crystal	symmetry	system	theory	remark	result	measured
Pb3Sn3SeTe5	P2/m	-	MACE-MPA-0 (machine-learned potential)	-	lowest zone-center optical phonon frequency (negative if imaginary) -57.92 cm-1	-
MgI2	P3m1	sheet, 4 layers	r²SCAN+D3(BJ)	-	electron affinity (EA) 2.58 eV	-
Ta<sub>2</sub>PdAl<sub>3</sub>(10-10) slab	P6<sub>3</sub>/mmc, no. 194	8.9 Å slab	r²SCAN+SOC	-	vacuum work function 4.18 eV	-
BaZnOS	Pca21	-	GGA-PBEsol	-	average volume per atom 20.5 Å³/atom	BaZnOS (Cmcm): volume 19.47 Å³/atom (240 K, diffraction)
Ti<sub>2</sub>NiAl(100) slab	I4/mmm, no. 139	4.1 Å slab	GGA-PBEsol	-	γ<sub>surf</sub> 1.92 J/m2	-
ScInSi<sub>2</sub>O<sub>7</sub>	Imma, no. 74	-	GGA-PBEsol	-	effective mass of electrons 0.43 m₀	-
rock-salt SnSe	Fm-3m	(110) surface, 10.5 Å film	GGA-PBEsol	-	nearest-neighbor distance averaged over all atoms 2.860 Å; height difference between the highest and lowest nuclei in the film 8.146 Å; separation of the closest pair of atoms 2.827 Å	-
ordered W<sub>0.6</sub>Mo<sub>0.4</sub>S<sub>2</sub>	-	free-standing 2D crystal	r²SCAN	-	ionization potential 5.99 eV	-
FePt<sub>2</sub>(001) slab	I4/mmm, no. 139	5.7 Å slab	GGA-PBEsol	-	nearest-neighbor distance averaged over all atoms 2.598 Å; height difference between the highest and lowest nuclei in the film 3.492 Å; separation of the closest pair of atoms 2.598 Å	-
ordered Ti<sub>2</sub>Ga<sub>0.5</sub>Al<sub>0.5</sub>N	P-6m2, no. 187	-	GGA-PBEsol	-	density of states within about 0.4 eV of the Fermi energy 0.434 states/eV per atom	-
VOF3	P21/c	sheet, 2 layers	r²SCAN	-	electron affinity (EA) 6.42 eV	-
Y<sub>2</sub>FeCo<sub>3</sub>(10-10) slab	P6<sub>3</sub>/mmc, no. 194	8.8 Å slab	HSE06	-	computed band gap E<sub>g</sub> 0.00 eV	-
4H hexagonal perovskite BaCrO<sub>3</sub>	-	neutral O vacancy defect (VO) (site 2 of 2), supercell of 40 atoms	HSE06	not the ground state; doubtful: the average over energy may be far from the value at the Fermi level itself, and can even change the other way	density of states within about 0.4 eV of the Fermi energy 0.014 states/eV per atom	-
Zr<sub>2</sub>Ni<sub>2</sub>Si<sub>3</sub>	P2<sub>1</sub>/m, no. 11	Hf on the Zr site (HfZr) (9-fold site), 1-in-8 replacement	r²SCAN+SOC	-	substitution energy 0.45 eV	-
SrCu<sub>3</sub>Ge<sub>2</sub>	P6<sub>3</sub>/mmc, no. 194	Ag on the Cu site (AgCu) (7-fold site), 1-in-18 replacement	BEEF-vdW	-	density of states within about 0.4 eV of the Fermi energy 0.392 states/eV per atom	-
NbMoAl<sub>6</sub>	C2/m, no. 12	-	GGA-PBEsol	-	density of states within about 0.2 eV of the Fermi energy 0.299 states/eV per atom; spin polarization ratio near the Fermi energy 18.77 %; largest local spin magnetic moment μ<sub>spin</sub> 0.359 μ_B	-